First-principles data

BaCa₂Ta₃O₉ (space group P3̄m1) | DFT-PBEsol | density of states within about 0.4 eV of the Fermi level: 0.231 states/eV per atom
low quartz (SiO₂), (0001) face, film 7.3 angstroms in thickness | RPBE | electron affinity: 4.6 eV [expt.: SiO2 (amorphous): electron affinity 0.9 eV (300 K, approximate)]
MgSnSTe (space group R3m), (112̄0) face, film 14.2 angstroms in thickness | DFT-r2SCAN | electron affinity: 3.4 eV
Al, (001) face, film 6.0 angstroms in thickness | optB88-vdW (remark: doubtful) | density of states within about 0.2 eV of the Fermi level: 0.377 states/eV per atom
GaCl₂ (space group Pnna), (001) face, film 9.5 angstroms in thickness | DFT-PBEsol | theoretical band gap: 3.7 eV
Pt5Au3 (space group I4/mmm) | DFT-PBE | bulk modulus: 205 GPa
SnHfSi₂O₈ (space group Imm2) | SevenNet-l3i5 (machine-learned potential) | highest zone-centre vibration of the computed cell: 871.1 cm⁻¹
TiMoAl₆ (space group C2/m) | rev-vdW-DF2 | density of states within about 0.2 eV of the Fermi level: 0.243 states/eV per atom
GeSiO₄ (space group P2₁/c), (001) face, film 7.1 angstroms in thickness | DFT-PBE | ionization potential: 7.2 eV
MgCd₄SSe₄ (space group Imm2), As_Se center (site 2 of 4), 12.5% As-doped | SCAN | theoretical widest gap near the Fermi level: 1.044 eV | theoretical gap between filled and empty levels: 0.000 eV
CrReO₄ (space group P4̄3m) | MS2 | largest spin moment on one atom: 3.746 μB [expt.: CrReO4 (C2/m): ordered moment 1.91 μB (for Cr, 2 K, neutron powder diffraction)]
CuZnAl₄ (space group I422), Li_Cu center, 1/4 substitution | DFT-PBE | lattice constant a: 6.194 Å | lattice constant c: 4.946 Å | mean distance from the doped site to its 10 nearest neighbours: 2.651 Å | change in volume per atom: 0.810 %
Ti₄CS (space group F222) | DFT-PBE | density of states within about 0.4 eV of the Fermi level: 0.710 states/eV per atom
Ge4SSe2Te (space group Pm), neutral Se vacancy (site 2 of 2), 32-atom cell | HSE06@PBE | theoretical widest gap near the Fermi level: 0.655 eV | theoretical gap between filled and empty levels: 0.655 eV
HfSnS₄ (space group I4̄), Mo_Sn center, 1/5 substitution | HSE06@PBE | theoretical widest gap near the Fermi level: 1.358 eV | theoretical gap between filled and empty levels: 0.532 eV | net spin moment of the cell: 1.99 μB | largest spin moment on one atom: 1.295 μB
Al₂GaP₂As (space group P3m1), (112̄0) face, film 5.9 angstroms in thickness | PET-OMat-S+D3(BJ) (machine-learned potential) | surface energy: 1.1 J/m2
C15 ZrFe₂ | DFT-PBEsol | density of states within about 0.4 eV of the Fermi level: 0.950 states/eV per atom | spin polarisation near the Fermi level: -13.14 % | largest spin moment on one atom: 1.745 μB [expt.: ordered moment 2.11 μB (for Fe, leaving out a diffuse negative magnetisation, at 4.2 K, by polarised neutron diffraction, on a single crystal)]
In₂SeS (space group R3m), Se_S⁰ center, 28 atoms per supercell | HSE06@PBE | theoretical widest gap near the Fermi level: 1.121 eV | theoretical gap between filled and empty levels: 1.121 eV
SnSi5Ge6 (space group Pm), neutral O interstitial, 24-atom cell, from the pure elements | DFT (LDA) (remark: doubtful: it includes the strain energy of another functional's geometry) | formation energy: -2.8 eV
W₅Mo₂ (space group C2/m), (110) face, film 8.6 angstroms in thickness | vdW-DF-C09 (remark: doubtful: it includes the strain energy of another functional's geometry) | surface energy: 4.1 J/m2
HfZrGe2O8 (space group I-4) | HSE06@PBE | theoretical widest gap near the Fermi level: 6.152 eV | theoretical gap between filled and empty levels: 6.152 eV
RuCuAl₄ (space group I422), Cd_Al center, 6.25% Cd-doped | DFT-PBEsol | lattice constant a: 5.977 Å | lattice constant c: 5.155 Å | mean distance from the doped site to its 15 nearest neighbours: 3.018 Å | change in volume per atom: 1.897 %
SnO (space group Pmn2₁) | HSE06@PBE | theoretical smallest direct gap: 2.575 eV [expt.: SnO (P4/nmm): smallest direct gap 2.5 eV]
ZnSnAsSb (space group R3m), (112̄0) face, film 4.3 angstroms in thickness | PET-OMat-S (machine-learned potential) | surface energy: 0.4 J/m2